Simulation summary

wurtzite ZnSe in P63mc; MACE-MPA-0+D3(BJ) (machine-learned potential) (remark: without LO-TO splitting); maximum zone-center phonon frequency (no LO-TO splitting) 212 cm⁻¹; vs lab value: ZnSe (zinc blende, F-43m): highest zone-centre phonon 205 cm⁻¹ (powder, 300 K, Raman scattering)